DFT results

Task: estimate the DFT-LDA result for AlGaAs2 [P3m1].
Answer: atomic volume 22.3 Å³/atom

Q: What does PBE+U give for Gd12Co4GaAl [Immm]?
A: The atomic volume is 25.6 Å³/atom.

Task: estimate the DFT-LDA result for In2Al3NP4 [R3m] (at 6 GPa).
Answer: atomic volume 18.6 Å³/atom

Task: estimate the MACE-MPA-0 (machine-learned potential) result for PbSi7C8 [P3m1] (-2% uniaxial strain along [0001]).
Answer: atomic volume 11.3 Å³/atom

Q: What does MACE-MPA-0 (machine-learned potential) give for cubic CeB6 [Pm-3m]?
A: The atomic volume is 10.0 Å³/atom.
Experimentally, it has a volume of 10.16 Å³/atom (338 K, diffraction).

Task: estimate the SevenNet-0 (machine-learned potential) result for CoNi3Al4 [P4/mmm] (at 3 GPa).
Answer: atomic volume 11.7 Å³/atom

Q: What does GGA-PBEsol give for TiTaNbCo9 [P4mm]?
A: The atomic volume is 11.3 Å³/atom.

Q: What does PW91 give for hexagonal InAlO3 [P6_3/mmc]?
A: The atomic volume is 11.4 Å³/atom.

Q: What does GGA-PBEsol give for wurtzite SiGe [P63mc] (-1.5% uniaxial strain along [1-100])?
A: The atomic volume is 21.0 Å³/atom.

Task: estimate the r2SCAN meta-GGA result for rock-salt ZrC [Fm-3m].
Answer: atomic volume 13.1 Å³/atom
When it is measured, the volume is 12.98 Å³/atom (298 K, diffraction).

Task: estimate the vdW-DF-cx result for rhombohedral CrBC [R-3m].
Answer: atomic volume 7.7 Å³/atom

Q: What does r2SCAN meta-GGA give for NaCuTiN2 [P-4m2]?
A: The atomic volume is 13.9 Å³/atom.

Q: What does GGA-PBE give for Ba2SbI [P4/mmm]?
A: The atomic volume is 45.2 Å³/atom.

Task: estimate the PET-OMat-S (machine-learned potential) result for tetragonal ReAuZn2 [P4/mmm].
Answer: atomic volume 15.3 Å³/atom

Task: estimate the GFN1-xTB (tight binding) result for orthorhombic W2SSe3 [Pmn2_1].
Answer: atomic volume 18.3 Å³/atom

Task: estimate the TPSS result for CsCl-type CsI.
Answer: atomic volume 50.8 Å³/atom
As measured, it has a volume of 47.62 Å³/atom (diffraction).